Computed values

Q: What does HSE06 give for VGeP (space group I4mm, no. 107)?
A: The calculated band gap is 0.00 eV.

Task: estimate the PBEsol result for Ni2Gd2GeSi (space group P-6m2, no. 187).
Answer: frequency of the lowest Γ-point optical mode (negative values denote imaginary frequencies) 76.68 cm⁻¹

Q: What does MACE-MPA-0 (machine-learned potential) give for Pb2AlNaO6 (space group R3, no. 146) (in the NaFePb2O6 lattice)?
A: The frequency of the lowest Γ-point optical mode (negative values denote imaginary frequencies) is 103.5 cm⁻¹.

Q: What does PBEsol give for InAgCa2 (space group P4/mmm, no. 123) (remark: doubtful)?
A: The mean carrier speed at the Fermi energy is 4.923 10⁵ m/s.

Task: estimate the PBEsol result for CdNbAu2 (space group P4/mmm).
Answer: frequency of the lowest Γ-point optical mode (negative values denote imaginary frequencies) 74.92 cm⁻¹

Task: estimate the r2SCAN result for Si2N2O (disilicon dinitride oxide) (space group Cc, no. 9).
Answer: average high-frequency dielectric constant 3.356 and mean long-wavelength refractive index 1.832
Experiment gives Si2N2O (sinoite, Cmc21) a refractive index of 1.855 (at 589 nm, middle principal value).

Q: What does r2SCAN give for AgGaS2 (AGS) (space group R-3m, no. 166)?
A: The static dielectric constant κ is 12.3.
Experiment gives AgGaS2 (I-42d) a static permittivity of 8.41 (average over crystal directions).

Task: estimate the r2SCAN result for VTiC2 (space group P4/mmm, no. 123).
Answer: bulk modulus K 288 GPa

Q: What does HISS+SOC give for CdIn2GeAs4 (space group I-42m)?
A: The volume per atom is 26.3 Å^3/atom.

Task: estimate the HSE06 result for Li3Sn (space group Fm-3m) (at 3 GPa).
Answer: frequency of the lowest Γ-point optical mode (negative values denote imaginary frequencies) 241.3 cm⁻¹

Task: estimate the PBEsol result for ZnRhPtSc (space group I-4m2, no. 119) (remark: without LO-TO splitting).
Answer: top zone-centre optical mode 257 cm⁻¹

Q: What does HSE06 give for InNa3I2Cl4 (space group P-1, no. 2) (+2% (001) biaxial strain)?
A: The calculated band gap is 3.09 eV.

Q: What does r2SCAN give for Hf4GeSi (space group I422)?
A: The ρ × λ parallel to the c axis is 11.85 10⁻¹⁶ Ω m².

Task: estimate the r2SCAN result for Cu2BaGeSe4 (space group I222, no. 23) (+1.5% (001) biaxial strain).
Answer: calculated band gap 0.50 eV
Experiment gives unstrained Cu2BaGeSe4 (trigonal, P31) a band gap of 1.88 eV (single crystal).

Q: What does rVV10 give for Zr2NbS3Te3 (space group Cm, no. 8) (remark: without LO-TO splitting)?
A: The top zone-centre optical mode is 307 cm⁻¹.

Task: estimate the MGGAC result for RhNaK2I4Br2 (space group C2/m, no. 12) (remark: doubtful).
Answer: directional harmonic mean hole mass ⟨1/mh*⟩⁻¹ 1.326 mₑ